First-principles data

| Formula | Space group | Case | Theory | Result | lab value |
|---|---|---|---|---|---|
| Ni2In-type Rb2S | P63/mmc | - | B3PW91 | calculated smallest direct gap 3.525 eV | - |
| HfSnO4 | Cmmm | - | DFT-LDA | calculated smallest direct gap 2.111 eV | - |
| HfCu | R-3m, no. 166 | - | PET-OMAD-S (machine-learned potential) | bulk modulus 106 GPa | - |
| tetragonal SrRuO3 | I4/mcm, no. 140 | -2.4% (100) biaxial strain | MACE-MPA-0 (machine-learned potential) | energy relative to the unstrained cell 10.58 meV/atom; mean in-plane stress, positive in tension -5.749 GPa | - |
| NaVO2 | C2/m, no. 12 | - | GGA-PBEsol | lattice constant a 5.074 Å; lattice constant b 2.906 Å; lattice constant c 5.700 Å; density 4.393 g/cm³; mean distance to the nearest neighbour 2.087 Å; β of the conventional cell 107.7 ° | a = 5.222, b = 2.975, c = 5.649 Å (powder, 20 K, diffraction, on the paper's own axes) |
| CrCoF2Cl2 | Cmmm, no. 65 | - | DFT-LDA | density of states within about 0.2 eV of the Fermi level 0.748 states/eV per atom; spin polarisation near the Fermi level 79.22 %; largest spin moment on one atom 2.941 μB | - |
| ordered Sr0.5Ca0.5F2 | R-3m, no. 166 | +3% (0001) biaxial strain | PET-OMAD-S (machine-learned potential) | energy relative to the unstrained cell 9.445 meV/atom; mean in-plane stress, positive in tension 3.316 GPa | - |
| rock-salt PbSe | Fm-3m | +2% biaxial strain in the (111) plane, other dimensions held | PET-OMAD-S (machine-learned potential) | lowest optical phonon at the zone centre (negative if imaginary) 20.35 cm⁻¹ | - |